First-principles data

[evGW0@r²SCAN] Bi4Pt4Ti3 (No. 121), +1% biaxial strain parallel to (100): computed lowest direct band-gap energy E_dir = 0.994 eV
[HSE] AsH4K (No. 5): computed lowest direct band-gap energy E_dir = 3.350 eV, hole eff. mass (directional harmonic avg.) = 0.451 m_e
[HSE06+D3(BJ)] C16H4Cl4N4 (No. 2), (001) plane strained biaxially by +1%, remaining dimensions unchanged: computed lowest direct band-gap energy E_dir = 2.386 eV, hole eff. mass (directional harmonic avg.) = 1.439 m_e, E(ε) − E(0) = 0.252 meV atom⁻¹, direction-averaged in-plane stress σ_ip (positive for tension) = 0.295 GPa
[HSE03] N4S3SeSr10 (No. 1), -2% biaxial strain parallel to (010): computed lowest direct band-gap energy E_dir = 1.595 eV, hole eff. mass (directional harmonic avg.) = 1.781 m_e, E(ε) − E(0) = 6.996 meV atom⁻¹, direction-averaged in-plane stress σ_ip (positive for tension) = -2.259 GPa
[B1WC] CSi (No. 156), -1% axial strain in the [1-100] direction: computed lowest direct band-gap energy E_dir = 3.884 eV, median photon energy of the optical transitions = 8.700 eV; vs observed: unstrained CSi (cubic, F-43m): smallest direct gap = 6.0 eV (300 K)
[evGW0@PBEsol] Pb5Se6Zn (No. 12), +3% axial strain along [001] at fixed cross-section: computed lowest direct band-gap energy E_dir = 0.957 eV
[GGA-PBEsol] CsHI2 (No. 140), -1% axial strain in the [100] direction: computed lowest direct band-gap energy E_dir = 3.848 eV
[DD-PBE0] C5H13Cl3N2Zn (No. 4), pressurized to 2 GPa: computed lowest direct band-gap energy E_dir = 8.721 eV
[sX-LDA] BaSiF6 (R-3), on the lattice of SrSiF6: computed lowest direct band-gap energy E_dir = 10.29 eV, median photon energy of the optical transitions = 19.81 eV
[HSE06+D3] C16H4Br4N4 (No. 2): computed lowest direct band-gap energy E_dir = 2.319 eV
[HSE12] epsilon-Bi2O3 (Pccn), -3.6% biaxial strain in the (001) plane, other dimensions held: computed lowest direct band-gap energy E_dir = 3.261 eV; vs observed: unstrained Bi2O3 (β, tetragonal, P-421c): band gap = 2.58 eV
[HSE] Gd2S3-type O3Sc2: computed lowest direct band-gap energy E_dir = 4.042 eV, structural energy difference relative to the Pbca form = 117.9 meV atom⁻¹; vs observed: O3Sc2 (cubic, Ia-3): band gap = 6.0 eV
[HSEsol] Au4B4SSe6Te (No. 1): computed lowest direct band-gap energy E_dir = 1.712 eV
[HSE] GaAl4As4Sb (Imm2), -1.5% biaxial strain in the (001) plane: computed lowest direct band-gap energy E_dir = 1.665 eV, E(ε) − E(0) = 4.005 meV atom⁻¹, direction-averaged in-plane stress σ_ip (positive for tension) = -1.669 GPa
[HSE] AlAs3Ga4P2 (No. 44), -1.2% biaxial strain parallel to (010): computed lowest direct band-gap energy E_dir = 1.927 eV, median photon energy of the optical transitions = 5.217 eV
[HSE] O3PbZn (No. 155): computed lowest direct band-gap energy E_dir = 1.320 eV
[HSE06+D3(BJ)] CH7F5N6O2S (P-1), at 2 GPa: computed lowest direct band-gap energy E_dir = 4.834 eV
[r²SCAN] Cl8Hg2K2Pd (No. 12), -1.5% biaxial strain parallel to (100): computed lowest direct band-gap energy E_dir = 1.891 eV
[HSE06+D3] NOCl (Pnma), at 2 GPa: computed lowest direct band-gap energy E_dir = 2.867 eV
[SCAN+rVV10] Cs2O2Sn (No. 2): computed lowest direct band-gap energy E_dir = 1.737 eV
[N12-SX] AcLi3Sb2 (No. 164), constrained to the Li3AcBi2 lattice: computed lowest direct band-gap energy E_dir = 1.095 eV
[HSE] Ba7Li2O40P12Sn2 (No. 2): computed lowest direct band-gap energy E_dir = 5.486 eV
[HSE] Cd4HgSTe4 (No. 160): computed lowest direct band-gap energy E_dir = 0.716 eV, hole eff. mass (directional harmonic avg.) = 0.182 m_e
[GW (G0W0 from r²SCAN)] InAl4AsSb4 (Imm2): computed lowest direct band-gap energy E_dir = 1.843 eV
[HSEsol] C10H6Se2 (No. 2), +1% biaxial strain parallel to (001): computed lowest direct band-gap energy E_dir = 3.193 eV
[GW (G0W0 from r²SCAN)] CdGa4Sb4Se (No. 160): computed lowest direct band-gap energy E_dir = 0.963 eV
[r²SCAN0] Bi2Ge3O9 (No. 176), -1.2% biaxial strain parallel to (11-20): computed lowest direct band-gap energy E_dir = 5.485 eV
[PBEsol+D3(BJ)] C12H8N2O4 (No. 2), pressurized to 2 GPa: computed lowest direct band-gap energy E_dir = 2.137 eV
[GGA-PBEsol] Al2F3 (C2/m), on the lattice of In2F3 (remark: doubtful: two programs disagree under PBEsol): computed lowest direct band-gap energy E_dir = 1.253 eV
[r²SCAN] O8SiSn6 (No. 216): computed lowest direct band-gap energy E_dir = 2.043 eV
[revPBE0] K2O4U (No. 65): computed lowest direct band-gap energy E_dir = 4.890 eV, Voigt–Reuss–Hill shear modulus = 21.05 GPa, Young's modulus (Voigt–Reuss–Hill average) = 52.74 GPa, ν_H = 0.253, isotropic aggregate V_P = 3.945 km s⁻¹, polycrystalline shear wave velocity = 2.269 km s⁻¹
[HSE03] chalcopyrite BeGeN2: computed lowest direct band-gap energy E_dir = 4.312 eV; vs observed: BeGeN2 (Pmc21): band gap = 4.9 eV (powder, diffuse reflectance)